Simulation summary

1. monoclinic RhPt5 (C2/m): DFT-r2SCAN largest atomic moment 1.04 μB, magnetisation 0.37 T, size of the spin polarisation at Fermi level 10 %, lead of parallel spins over the best other order 50 meV per magnetic atom
2. CoRh2 (Immm): DFT-r2SCAN largest atomic moment 2.26 μB, magnetisation 1.13 T, size of the spin polarisation at Fermi level 11 %, lead of parallel spins over the best other order 16 meV per magnetic atom
3. tetragonal Sc2Mg2Co (I4/mmm): DFT-r2SCAN largest atomic moment 1.50 μB, magnetisation 0.00 T, size of the spin polarisation at Fermi level 0.00 %, lead of parallel spins over the best other order -7 meV per magnetic atom
4. CoIn4 (Im-3m): DFT-r2SCAN largest atomic moment 1.29 μB, magnetisation 0.13 T, size of the spin polarisation at Fermi level 1 %, lead of parallel spins over the best other order 116 meV per magnetic atom
5. rhombohedral La3MoO6 (R-3): r2SCAN+U (remark: the magnetic order is undecided) largest atomic moment 1.86 μB, magnetisation 0.00 T, lead of parallel spins over the best other order -1 meV per magnetic atom
6. LaMnB (P4/nmm): DFT-r2SCAN (remark: the magnetic order is undecided) largest atomic moment 2.21 μB, magnetisation 0.00 T, size of the spin polarisation at Fermi level 0.00 %, lead of parallel spins over the best other order -1 meV per magnetic atom
7. tetragonal Nb4FeP (I422): DFT-r2SCAN largest atomic moment 1.84 μB, magnetisation 0.00 T, size of the spin polarisation at Fermi level 0.00 %, lead of parallel spins over the best other order -47 meV per magnetic atom
8. orthorhombic TiFeAs (Pnma): DFT-r2SCAN largest atomic moment 2.50 μB, magnetisation 0.00 T, size of the spin polarisation at Fermi level 0.00 %, lead of parallel spins over the best other order -39 meV per magnetic atom
9. Ti4O3N (Pm-3m): DFT-r2SCAN largest atomic moment 0.73 μB, magnetisation 0.04 T, size of the spin polarisation at Fermi level 1 %
10. cementite (Fe3C) (Pnma): DFT-r2SCAN largest atomic moment 2.45 μB, magnetisation 2.11 T, size of the spin polarisation at Fermi level 42 %, lead of parallel spins over the best other order 130 meV per magnetic atom [experiment: saturation magnetisation 1.24 T (293 K)]
11. rhombohedral Ag6MnF12 (R-3): DFT-r2SCAN largest atomic moment 2.51 μB, magnetisation 0.04 T, size of the spin polarisation at Fermi level 100 %, lead of parallel spins over the best other order 38 meV per magnetic atom
12. triclinic Fe2P2O7 (P-1): r2SCAN+U largest atomic moment 3.43 μB, magnetisation 0.00 T, lead of parallel spins over the best other order -3 meV per magnetic atom
13. monoclinic Y3C2 (C2/m): DFT-r2SCAN largest atomic moment 0.05 μB, magnetisation 0.11 T, size of the spin polarisation at Fermi level 48 %
14. tetragonal CaCo2As2 (I4/mmm): DFT-r2SCAN largest atomic moment 0.86 μB, magnetisation 0.24 T, size of the spin polarisation at Fermi level 16 %, lead of parallel spins over the best other order 9 meV per magnetic atom [experiment: ordered moment 0.37 μB (for Co, 10 K, saturation magnetisation)]
15. CuMn5Te8 (F-43m): r2SCAN+rVV10 largest atomic moment 4.21 μB, magnetisation 0.62 T, size of the spin polarisation at Fermi level 100 %, lead of parallel spins over the best other order 12.7 meV per magnetic atom
16. orthorhombic Fe3B4 (Immm): DFT-r2SCAN largest atomic moment 1.82 μB, magnetisation 0.00 T, size of the spin polarisation at Fermi level 0.00 %, lead of parallel spins over the best other order -12 meV per magnetic atom